Computed values

La4NS3Cl3 (P63mc, no. 186), substitutional C impurity at the N site, 1 out of 4; r²SCAN+D3(BJ)-ATM; calculated largest gap near E_F 2.318 eV; calculated energy gap between occupied and unoccupied states 0.000 eV
TaTe2H (R3m, no. 160), neutral Te vacancy defect (site 1 of 2), 28-atom supercell; HSE06+D3(BJ); calculated largest gap near E_F 0.730 eV; calculated energy gap between occupied and unoccupied states 0.730 eV
Hf2Pt2S3Se5 (P3m1); r²SCAN+D3(BJ); calculated largest gap near E_F 0.448 eV; calculated energy gap between occupied and unoccupied states 0.448 eV
CaGe2O5 (P-1, no. 2); CAM-B3LYP; calculated largest gap near E_F 7.808 eV; calculated energy gap between occupied and unoccupied states 7.808 eV
IrCa4O6 (R-3c, no. 167), substitutional vanadium impurity at the Ir site, 1 out of 4; r2SCAN meta-GGA; calculated largest gap near E_F 2.314 eV; calculated energy gap between occupied and unoccupied states 0.000 eV
defect chalcopyrite Al2HgS4, substitutional Ge impurity at the Al site (site 2 of 2), 1 out of 16; optPBE-vdW; calculated largest gap near E_F 1.772 eV; calculated energy gap between occupied and unoccupied states 0.059 eV
ZrBa2GeO6 (Fm-3m, no. 225), neutral Cu interstitial, 40-atom supercell; PBE0-1/3; calculated largest gap near E_F 5.055 eV; calculated energy gap between occupied and unoccupied states 0.000 eV
KAgCO3 (potassium silver carbonate) (Ibca, no. 73), substitutional S impurity at the O site (4-fold site), 1 out of 12; HSE06 hybrid DFT; calculated largest gap near E_F 3.739 eV; calculated energy gap between occupied and unoccupied states 3.739 eV
reznitskyite (VMgCaO4F), substitutional Ag impurity at the Ca site, 1 out of 4; GGA-PBEsol; calculated largest gap near E_F 2.408 eV; calculated energy gap between occupied and unoccupied states 0.488 eV
ordered Ge0.125Si0.875 (P-4m2, no. 115); revTPSS; calculated largest gap near E_F 0.488 eV; calculated energy gap between occupied and unoccupied states 0.488 eV
GeS2 (germanium disulfide) (Pc, no. 7), substitutional Pb impurity at the Ge site (site 1 of 6), 1 out of 12; HSE06 hybrid DFT; calculated largest gap near E_F 2.445 eV; calculated energy gap between occupied and unoccupied states 2.445 eV; vs measured: undoped GeS2 (phase not stated): band gap = 3.4 eV
ilmenite-type magnesium metagermanate (R-3, no. 148); r²SCAN+D3(BJ); calculated largest gap near E_F 4.957 eV; calculated energy gap between occupied and unoccupied states 4.957 eV; vs measured: MgGeO3 (Pbca): optical gap = 5.68 eV (polycrystal, 295 K, diffuse reflectance)